Calculated properties

## stannite Ag2ZnSiSe4
HSE06 results
density: 5.307 g/cm³
mean distance to the nearest neighbour: 2.411 Å
lattice constant a: 5.595 Å
lattice constant c: 12.49 Å
mean distance from Ag to its 4 nearest neighbours: 2.654 Å

## Zr3Ge3N8 (R-3m)
r2SCAN results
density: 6.030 g/cm³
mean distance to the nearest neighbour: 2.047 Å
lattice constant a: 6.100 Å
lattice constant c: 15.47 Å
mean distance from the Zr site to its first shell of neighbours: 2.119 Å

## MgAl (Pm-3m)
r2SCAN results
density: 2.251 g/cm³
mean distance to the nearest neighbour: 2.907 Å
lattice constant a: 3.357 Å
mean distance from the Mg site to its 8 nearest neighbours: 2.907 Å

## SbO (P-3m1)
r2SCAN+D3(BJ) results
density: 6.324 g/cm³
mean distance to the nearest neighbour: 2.374 Å
lattice constant a: 3.589 Å
lattice constant c: 19.45 Å
mean distance from the O site to its first shell of neighbours: 2.392 Å

## KCs2P (Fm-3m)
PBEsol results
density: 3.775 g/cm³
mean distance to the nearest neighbour: 3.634 Å
lattice constant a: 8.392 Å
mean distance from the Cs site to its 8 nearest neighbours: 3.634 Å

## TlNbO4 (P2/c)
r2SCAN results
density: 7.795 g/cm³
mean distance to the nearest neighbour: 1.964 Å
lattice constant a: 4.999 Å
lattice constant b: 5.900 Å
lattice constant c: 5.222 Å
β of the conventional cell: 91.77 °

## NbW3RuC5 (P3m1)
r2SCAN results
density: 12.72 g/cm³
mean distance to the nearest neighbour: 2.169 Å
lattice constant a: 2.928 Å
lattice constant c: 14.16 Å
mean distance from the Ru site to its 6 nearest neighbours: 2.169 Å

## MgScIrRh (F-43m)
r2SCAN results
density: 9.672 g/cm³
mean distance to the nearest neighbour: 2.729 Å
lattice constant a: 6.302 Å
mean distance from the Sc site to its 8 nearest neighbours: 2.729 Å

## ordered Mg0.5Cd0.5MoN2 (P-3m1)
r2SCAN results
density: 7.518 g/cm³
mean distance to the nearest neighbour: 2.167 Å
lattice constant a: 2.934 Å
lattice constant c: 11.40 Å
mean distance from the Cd site to its 6 nearest neighbours: 2.428 Å

## NaNbO2 (P63/mmc)
PBEsol results
density: 5.674 g/cm³
mean distance to the nearest neighbour: 2.184 Å
lattice constant a: 2.946 Å
lattice constant c: 11.51 Å
mean distance from Na to its 6 nearest neighbours: 2.325 Å
experimental value: a = 2.955, c = 11.647 Å (diffraction)

## famatinite (Cu3SbS4)
r2SCAN results
density: 4.723 g/cm³
mean distance to the nearest neighbour: 2.307 Å
lattice constant a: 5.371 Å
lattice constant c: 10.74 Å
mean distance from the S site to its 4 nearest neighbours: 2.328 Å
experimental value: density 4.687 g/cm³ (famatinite, 299 K, X-ray density), a = 5.394, c = 10.724 Å (polycrystal, XRD)

## NaCoO2 (P4/nmm)
HSE06 results
remark: not the ground state
density: 3.727 g/cm³
mean distance to the nearest neighbour: 1.937 Å
lattice constant a: 3.654 Å
lattice constant c: 7.604 Å
mean distance from the Na site to its 5 nearest neighbours: 2.535 Å